With WC, we obtain for neutral Cu_{i} in CuAu8Ge2 in C2/m (relative to the pure elements, supercell of 33 atoms) (remark: doubtful: it includes the strain energy of another functional's geometry) a ΔEf of 0.0 eV.
Calculations on ScLa3As4Te4 in Pm with HSE06 yield a volume per atom of 27 Å^3/atom.
With HSE06, we obtain for neutral v_{Cr} (site 1 of 2) in Cr2CaSrO8 in I-4m2 (relative to the pure elements, supercell of 36 atoms) a ΔEf of 15.1 eV.
Calculations on a (110)-oriented Nb2Ti2CN3 surface in P4/mmm (film 10.8 angstroms in thickness) with r²SCAN+D3(BJ) yield an electron work function of 3.0 eV.
With LDA, we obtain for Te_{S} (site 1 of 3) in Zn2SSe in Pmm2 (substitution level 1/6) (remark: doubtful: it includes the strain energy of another functional's geometry) a substitution energy E_sub of 1.5 eV.
With r²SCAN, we obtain for chalcopyrite ZnSiP2 in I-42d a Voigt–Reuss–Hill shear modulus of 60.36 GPa, a modulus of elasticity (Hill average) of 149.3 GPa, an elastic stiffness coefficient c11 of 150.7 GPa, an elastic stiffness coefficient c12 of 63.19 GPa, an elastic stiffness coefficient c13 of 68.41 GPa and an elastic stiffness coefficient c33 of 149.2 GPa.
Calculations on a (11-20)-oriented AlNb4SiC2 surface in P-6m2 (film 6.3 angstroms in thickness) with HISS yield an electron work function of 3.8 eV.
Calculations on a (100)-oriented Hf2ScSi2 surface in P4/mbm (film 3.5 angstroms in thickness) with HSE06 yield a DOS within ~0.2 eV of EF of 0.749 states/eV per atom.
With r²SCAN+rVV10+SOC, we obtain for the (10-11) surface of AuAg in P-3m1 (9.6 Å film) a DOS within ~0.2 eV of EF of 0.278 states/eV per atom.
Calculations on neutral v_{S} (site 3 of 6) in Zn4CdMgS6 in P3m1 (simulation box of 36 atoms) with HSE06 yield a mean outward NN displacement Δr around the defect of -0.191 Å and a maximum atomic displacement in the host lattice of 0.543 Å.
Calculations on a two-dimensional crystal of YAsS4 in P-1 (1 monolayer) with HLE17 yield an ionisation energy of 8.3 eV.
Calculations on the (100) surface of K2NaTiOF5 in I4mm (5.9 Å film) with r²SCAN yield a surface energy of 0.4 J/m^2.
Calculations on W3V5 in Cmmm with PBEsol yield a bulk modulus B0 of 244 GPa.
With r²SCAN, we obtain for GaAl4As2Sb3 in Cm an a-axis length of 7.307 Å, a b-axis length of 4.233 Å, a unit-cell parameter c of 17.41 Å, a density of 4.315 g cm⁻³, an average nearest-neighbour interatomic distance of 2.542 Å and an average nearest-neighbor distance around Ga (CN = 4) of 2.621 Å.
Calculations on Cd2SiGeO6 in R3 with PBEsol (remark: doubtful) yield a hole eff. mass (directional harmonic avg.) of 2.164 m₀.
With PBEsol, we obtain for a two-dimensional crystal of Ta2Hf2S4Te3Se (remark: doubtful) an electron work function of 4.8 eV.
With r²SCAN, we obtain for neutral Cu_{As} in CuAsO4 in I-4 (simulation box of 24 atoms) a total magnetic moment per cell of 4 μ_B and a maximum atom-resolved spin moment of 0.922 μ_B.
With r²SCAN, we obtain for neutral v_{F} in PbAgCsF6 in P312 (relative to the pure elements, supercell of 27 atoms) a ΔEf of 2.8 eV.
Calculations on Ag5F4Br in I4/m with r²SCAN yield a formation energy from the elements of -1.0 eV per atom.
With HSE06, we obtain for Ge_{In} (next to 3 As and 1 Sb) in Al8In2As5Sb5 in P1 (substitution level 1/4) (remark: doubtful: the k-mesh, or the interpolation on it, may be too coarse) a computed largest eigenvalue gap in the neighborhood of the Fermi level of 0.616 eV.
With optPBE-vdW, we obtain for a (10-10)-oriented Ga2Pd4ScMg surface in R-3m (film 3.8 angstroms in thickness) (remark: doubtful: it includes the strain energy of another functional's geometry) a surface energy of 1.3 J/m^2.
With r²SCAN+D3(BJ)-ATM, we obtain for a two-dimensional crystal of NbSe2Cl2 in P-1 (1 monolayer) an electron affinity (EA) of 4.1 eV.
Calculations on the (110) surface of ZrTi2Mn in P4/mmm (6.4 Å film) with PBEsol yield a surface energy of 2.1 J/m^2.
Calculations on the (001) surface of LaScIn in P4/nmm (7.8 Å film) with LDA (remark: doubtful: it includes the strain energy of another functional's geometry) yield a surface energy of 0.7 J/m^2.
Calculations on Na_{W} in bcc W (substitution level 1/32) with PBEsol yield a substitution energy E_sub of 3.8 eV.
With PBEsol+DMFT, we obtain for a (100)-oriented PtCo2Rh surface in I-4m2 (film 3.7 angstroms in thickness) a largest screened d-shell local moment in the paramagnetic phase of 1.824 μ_B and a max. instantaneous d moment of 1.983 μ_B.
With HSE06, we obtain for Lu_{Ca} in scheelite-type MoCaO4 (Lu doping level: 12.5%) (remark: doubtful: the run may have ended in a false, metastable or unconverged electronic or spin state) a computed largest eigenvalue gap in the neighborhood of the Fermi level of 4.081 eV, a computed E_gap (HOMO-LUMO) of 0.000 eV and a maximum atom-resolved spin moment of 0.250 μ_B. When undoped MoCaO4 (tetragonal scheelite, I41/a) is measured, the band gap is 3.79 eV (powder, UV-vis diffuse reflectance).
Calculations on MoV2HfO6 in R3 with r²SCAN yield a total magnetic moment per atom of 0.2 Bohr magnetons per atom.
With PBEsol, we obtain for a (110) film of ZrPtZnIn (about 9 Å thick) an a-axis length of 4.629 Å, a b-axis length of 6.547 Å, an average nearest-neighbour interatomic distance of 2.726 Å and a thickness excluding van der Waals radii of 8.039 Å.
With PBEsol, we obtain for Y_{Ta} in wolframite TaInO4 (substitution level 1/4) (remark: doubtful: two programs disagree under PBEsol) a substitution energy E_sub of 4.1 eV.
With PBEsol, we obtain for Ge_{C} in α-Ta2C in P-3m1 (substitution level 1/9) a DOS within ~0.4 eV of EF of 0.363 states/eV per atom.
With r²SCAN, we obtain for PbNiNa2O4 in P2/m a maximum atom-resolved spin moment of 1.674 μ_B.